Computed values

Task: estimate the r2SCAN result for Th2Mn3Ge2C2 (I4/mmm).
Answer: density 8.73 g/cm³, energy above competing phases 76 meV/atom, cohesive energy 5.39 eV/atom and states at Fermi level 0.43 per eV per atom

Task: estimate the r²SCAN+rVV10 result for TaSeS (P6_3mc, #186).
Answer: largest atomic moment 0.33 μB, magnetisation 0.00 T and lead of parallel spins over the best other order -27 meV per magnetic atom

In the lab, UB4 (P4/mbm) shows a band gap of 0 eV (a metal, no gap).
Q: What does PBE give for UB4 (P4/mbm, #127)?
A: The calculated band gap is 0.00 eV.

Q: What does r2SCAN give for K6Na2OSe (Fm-3m)?
A: The energy of formation is -0.64 eV/atom.

Task: estimate the r²SCAN+rVV10 result for Tl2Te (R-3m).
Answer: net moment 0.00 μB/atom

Q: What does r²SCAN+rVV10 give for MnF2·2H2O (Imm2, #44)?
A: The net moment is 0.00 μB/atom.

Task: estimate the r2SCAN result for ZnBe2Se3 (Cmc21).
Answer: density 4.70 g/cm³, energy above competing phases 13 meV/atom and cohesive energy 3.67 eV/atom

Q: What does r²SCAN+rVV10 give for PbC6ClF (P1, #1)?
A: The volume is 14.0 Å³/atom.